Simulation summary

We ran GGA-PBEsol on BaAlGeH in P3m1 (-0.8% uniaxial strain along [0001]) and found that its bulk modulus is 52 GPa.

We ran GGA-PBEsol on AlIn3N4 in Cm and found that its bulk modulus is 148 GPa.

When ilmenite-type NaNbO3 in R-3 is calculated with PET-OMAD-S (machine-learned potential), the bulk modulus is 79 GPa. Experiment gives NaNbO3 (Pbcm) a bulk modulus of 157.5 GPa (298 K).

We ran GGA-PBEsol on rock-salt ScSb in Fm-3m (at 1.5 GPa) and found that its bulk modulus is 78 GPa. In the lab, ScSb (Fm-3m) at ambient pressure shows a bulk modulus of 58 GPa.

We ran DFT-LDA on rock-salt SnSe and found that its bulk modulus is 60 GPa. Experiment gives SnSe (Pnma) a bulk modulus of 31 GPa (isothermal).

We ran GGA-PBEsol on Al3P2Sb in P3m1 and found that its bulk modulus is 71 GPa.

When Zn2SSe in P-4m2 is calculated with GGA-PBEsol, the bulk modulus is 72 GPa.

We ran r²SCAN on B2 CaCd and found that its bulk modulus is 34 GPa.

When B6Sb5As in Cm is calculated with GGA-PBEsol, the bulk modulus is 111 GPa.

We ran GGA-PBEsol on YPd2In in Fm-3m and found that its bulk modulus is 119 GPa.

We ran GGA-PBEsol on LaSn2Pb in P4/mmm and found that its bulk modulus is 60 GPa.

We ran GGA-PBE on B1 BaO and found that its bulk modulus is 71 GPa. In the lab, it shows a bulk modulus of 74.06 GPa (298 K, isothermal).

We ran PET-OMAD-S (machine-learned potential) on ordered BaTe0.75Se0.25 in Pm-3m and found that its bulk modulus is 32 GPa.

We ran GGA-PBEsol on Ru2RhPt in I4/mmm and found that its bulk modulus is 321 GPa.

When ordered Ga0.5Al0.5N in P4/mmm is calculated with PET-OMAD-S (machine-learned potential), the bulk modulus is 229 GPa.

When A15 Ta3Si in Pm-3n is calculated with GGA-PBEsol, the bulk modulus is 212 GPa.

When TaNbCN in Pmm2 is calculated with MACE-MPA-0 (machine-learned potential), the bulk modulus is 316 GPa.

We ran GGA-PBEsol on Na2O in Fm-3m and found that its bulk modulus is 49 GPa. In the lab, it shows a bulk modulus of 55.6 GPa (synchrotron powder X-ray diffraction in a diamond anvil cell).

When AlB2N3 in I-4m2 is calculated with PW91, the bulk modulus is 292 GPa.

We ran GGA-PBEsol on TiAg3 in P4/mmm and found that its bulk modulus is 122 GPa.

When TiRuAl2 in F-43m is calculated with GGA-PBEsol, the bulk modulus is 172 GPa.

We ran GGA-PBEsol on W2IrAg in Pmm2 and found that its bulk modulus is 294 GPa.

When L10 AuCu in P4/mmm is calculated with GGA-PBEsol, the bulk modulus is 175 GPa. In experiments on AuCu (alloy, Fm-3m), the bulk modulus is 163 GPa ((C11+2C12)/3 from measured elastic constants).

We ran PET-OMAD-S (machine-learned potential) on MgGeO3 ilmenite (at 4 GPa) and found that its bulk modulus is 192 GPa. As measured, MgGeO3 (ilmenite, R-3) at ambient pressure has a bulk modulus of 187 GPa (cubic-anvil XRD).